Simulation summary

compound	symmetry	case	experiment	functional	remark	volume per atom [Å3/atom]
orthorhombic CdAs	Pbca, no. 61	-	-	DFT-PBE	-	24.7
hexagonal Ta<sub>5</sub>N<sub>6</sub>	P6<sub>3</sub>/mcm, no. 193	-	volume = 10.92 Å³/atom (diffraction)	MACE-MPA-0 (machine-learned potential)	-	11.2
tetragonal Ba<sub>5</sub>Ge<sub>3</sub>H	I4/mcm, no. 140	-	-	PET-OMAD-S (machine-learned potential)	-	32.1
monoclinic Zn<sub>2</sub>SnGeN<sub>4</sub>	Pc, no. 7	at 2.5 GPa	-	DFT-PBE	-	12.6
B2 RhFe	Pm-3m	-	volume = 13.41 Å³/atom (diffraction)	MACE-MPA-0 (machine-learned potential)	-	13.7
rhombohedral KBiO<sub>2</sub>	R-3m, no. 166	-	KBiO2 (C2/c): volume = 18.92 Å³/atom (diffraction)	MACE-MPA-0 (machine-learned potential)	-	18.2
orthorhombic Pb<sub>2</sub>HfTiO<sub>6</sub>	Pmm2, no. 25	-	-	DFT-PBE	-	13.9
Sr2TiRuO6	I4/m	-	-	SevenNet-0 (machine-learned potential)	-	12.4
orthorhombic Sr<sub>2</sub>HfZrO<sub>6</sub>	Pmm2, no. 25	at 6 GPa	-	optB88-vdW	doubtful	13.8
SiGe	P-6m2	at 0.5 GPa	-	Tersoff (force field)	-	21.2
GeSi13	R3m	-2% uniaxial strain along [1-100]	-	Tersoff (force field)	-	20.0
rhombohedral AuIn<sub>2</sub>Sn<sub>2</sub>Sb	R3m, no. 160	+1.2% biaxial strain in the (0001) plane	-	DFT (r2SCAN)	-	28.1